First-principles data

Within r2SCAN, La4Pd3Rh (P-1, #2) (+2% biaxial strain in the (001) plane) is found to have a longest La–neighbour distance in the first coordination sphere of 3.326 angstrom and an out-of-plane strain normal to (001) of -2.466 %. B2 IrAl was studied in r2SCAN, where its bulk modulus K equals 252 GPa. SrCa2Te3 (C2/m, #12) (Immm order) was studied in optPBE-vdW, where its V/N equals 34.6 Å3/atom. CCl3F3Si (C2/m, #12) was studied in r2SCAN+D3(BJ) (remark: doubtful), where its directionally averaged hole effective mass (harmonic mean) equals 2.680 m_0. Cu2ZnCdGa2S6 (P1, #1) (+1.2% biaxial strain in the (001) plane) was studied in r2SCAN, where its V/N equals 20.1 Å3/atom. Within PBEsol+DMFT, CdNiO2 (Pmmm, #47) is found to have a largest lasting magnetic moment of any d shell in the paramagnetic regime of 1.917 μB and a max. instantaneous d moment of 1.938 μB. Ba2Lu2O5 (Ima2, #46) was studied in SevenNet-0 (machine-learned potential), where its enthalpy of formation equals -3.21 eV atom⁻¹. Ba2CaTaO6 (C2/m, #12) (+0.5% biaxial strain in the (001) plane) was studied in r2SCAN, where its V/N equals 15.5 Å3/atom. VMoPt4 (Pmmm) was studied in r2SCAN, where its unit-cell edge length a equals 2.743 angstrom, its cell parameter along the b axis equals 3.895 angstrom, its length of lattice vector c equals 8.318 angstrom, its crystal density equals 17.32 g/cc and its mean NN distance equals 2.714 angstrom. Within r2SCAN+rVV10, Ni8Li (I4/mmm, #139) is found to have a calculated bandgap of 0.00 eV. Ru5Pt2Si2Ge2 (P3m1, #156) (at 20 GPa) was studied in r2SCAN, where its unit-cell edge length a equals 4.036 angstrom, its length of lattice vector c equals 10.59 angstrom, its crystal density equals 12.20 g/cc, its mean NN distance equals 2.446 angstrom, its minimum first-shell distance around Pt equals 2.508 angstrom and its longest Pt–neighbour distance in the first coordination sphere equals 2.938 angstrom. Within mTASK, IrPd2 (I4/mmm, #139) is found to have a calculated bandgap of 0.00 eV. Within r2SCAN+rVV10, Cr3MnSe8 (R-3m) is found to have a V/N of 21.0 Å3/atom. When Sr2IrO4 (tetragonal layered perovskite, I41/acd) is measured, the ordered moment is 0.208 μB (single crystal, for Ir, 4 K, single-crystal neutron diffraction). Sr2IrO4 (P4/mmm, #123) was studied in HSE06 (remark: doubtful: differences from other cells or methods may come from unequal k-meshes, smearings or other settings), where its largest single-site spin moment (m_max) equals 1.284 μB. In the lab, Al2Se3 (defect wurtzite, P63mc) at ambient pressure shows a band gap of 3.1 eV (300 K). Al2Se3 (Pna2_1, #33) (at 3 GPa) was studied in PBE0, where its calculated Eg (direct) equals 2.539 eV. FeMnS3 (P21/m) was studied in LDA, where its electronic DOS in a window of about ±0.2 eV centered on the Fermi energy equals 0.819 states/eV per atom, its spin polarisation near the Fermi level equals -25.04 % and its largest single-site spin moment (m_max) equals 2.018 μB.